Calculated properties

* zinc-blende GaN (space group F$\bar{4}$3m), under uniaxial strain of +1.5% in the [111] direction: PBE computed smallest direct gap 1.436 eV; vs experimental value: unstrained GaN (zincblende, F-43m): band gap = 3.3 eV (0 K, direct)
* GaS (space group P-6m2), -1.5% biaxial strain in the (0001) plane: revPBE+D3(BJ) computed smallest direct gap 1.998 eV; vs experimental value: unstrained GaS (P63/mmc): smallest direct gap = 2.79 eV (powder, diffuse reflectance)
* Li2TaNbO6 (space group R3), -2.25% biaxial strain in the (11-20) plane, other dimensions held: HSE06@PBE computed smallest direct gap 5.641 eV
* zinc-blende OZn, [111] axis strained by +3%, remaining dimensions unchanged: PBE+D3(BJ) computed smallest direct gap 0.684 eV; vs experimental value: unstrained OZn (zinc blende, F-43m): band gap = 3.27 eV
* WZ AlAs, -2% biaxial strain parallel to (10$\bar{1}$0): AM05 computed smallest direct gap 1.608 eV; vs experimental value: unstrained AlAs (F-43m): smallest direct gap = 3.02 eV
* S$_3$Sb$_2$, atomically thin sheet: LDA computed smallest direct gap 0.998 eV
* AlAs$_4$B$_3$ (space group Imm2): PBE+D3(BJ) computed smallest direct gap 0.718 eV
* 14H-CSi, -1.5% biaxial strain parallel to (10$\bar{1}$0): PBE0@PBE computed smallest direct gap 4.566 eV; vs experimental value: unstrained CSi (3C, F-43m): smallest direct gap = 6.0 eV (298 K)
* CaF2 (space group Fm-3m), +2.4% biaxial strain in the (001) plane, other dimensions held: mBJ computed smallest direct gap 10.08 eV; vs experimental value: unstrained CaF2 (fluorite, Fm-3m): smallest direct gap = 11.7 eV (single crystal, Γ15-Γ1 interband transition, above exciton peak, reflection spectra)
* Ge$_3$N$_8$Zr$_3$ (space group R3): PBE0@PBE computed smallest direct gap 4.239 eV
* CrO3 (space group Ama2): r²SCANh computed smallest direct gap 2.986 eV; vs experimental value: optical gap = 2.0 eV
* half-Heusler PtSnTi: AM05 computed smallest direct gap 1.525 eV
* Al$_2$AsBP$_2$ (space group Imm2): HSE06@PBE computed smallest direct gap 2.108 eV
* CuPt-ordered InP$_{0.5}$As$_{0.5}$ (space group R3m), -1.5% biaxial strain parallel to (10$\bar{1}$0): PBEsol (remark: doubtful: the gap is so narrow that the bands may be crossed or inverted) computed smallest direct gap 0.041 eV
* ordered Ca$_{0.5}$Ba$_{0.5}$HfO$_3$ (space group Amm2): HSE06@PBE computed smallest direct gap 5.707 eV
* BGaN$_4$Sc$_2$ (space group Pm): r2SCAN computed smallest direct gap 2.260 eV
* ordered PbS$_{0.5}$Se$_{0.5}$ (space group Pmm2), under uniaxial strain of +1% in the [010] direction: HSE06 (remark: doubtful: the step to a band edge, which was taken from another method's bands, may not hold here) computed smallest direct gap 1.002 eV; vs experimental value: unstrained PbS0.5Se0.5 (alloy, Fm-3m): band gap = 0.33 eV (300 K)
* Ge$_2$HfO$_8$Sn (space group I$\bar{4}$m2): PBE0@PBE computed smallest direct gap 4.527 eV
* BiS$_3$Sb, atomically thin sheet, in-plane strain: +1.6%, biaxial: GLLB-SC computed smallest direct gap 1.927 eV
* O$_4$SiZr (space group Cmmm), P = 6 GPa: r2SCAN computed smallest direct gap 1.958 eV
* ordered ZnS$_{0.75}$Se$_{0.25}$ (space group Pm): PBEsol computed smallest direct gap 1.757 eV
* ordered K$_{0.5}$Li$_{0.5}$Ta$_{0.5}$Nb$_{0.5}$O$_3$ (space group R3): HSE06@PBE computed smallest direct gap 5.995 eV
* ordered MoS$_{1.5}$Se$_{0.5}$, atomically thin sheet, in-plane strain: +2.4%, biaxial: BLYP computed smallest direct gap 1.361 eV
* CuAu-ordered InGaP2 (space group P-4m2): r²SCAN+D3(BJ) computed smallest direct gap 1.422 eV; vs experimental value: Ga0.5In0.5P (alloy, F-43m): band gap = 1.9 eV (298 K, direct, random alloy (disordered Ga/In))
* ordered AlSe$_{0.5}$S$_{0.5}$, atomically thin sheet: LDA computed smallest direct gap 2.621 eV
* silver sodium beryllium fluoride AgNaBeF$_4$ (space group P6$_3$): HSE06@PBE computed smallest direct gap 4.607 eV
* ordered Sn$_{0.25}$Si$_{0.75}$O$_2$ (space group P2/m): r2SCAN computed smallest direct gap 3.948 eV
* indium aluminum arsenide In$_6$AlAs$_7$ (space group I$\bar{4}$m2), at the lattice parameters of In$_6$AlP$_7$: LDA computed smallest direct gap 0.459 eV
* KLaTi2O6 (space group Amm2), -2% uniaxial strain along [001]: mBJ computed smallest direct gap 3.139 eV
* calcium osmium hydride Ca$_2$OsH$_6$ (space group Fm$\bar{3}$m): r2SCAN computed smallest direct gap 3.071 eV
* CdSiMoO6 (space group P312), +3.6% uniaxial strain along [1-100]: GW (G₀W₀@PBE) computed smallest direct gap 3.455 eV
* ordered BaZr$_{0.5}$Ti$_{0.5}$O$_3$ (space group P4/mmm), P = 16 GPa: r2SCAN computed smallest direct gap 2.956 eV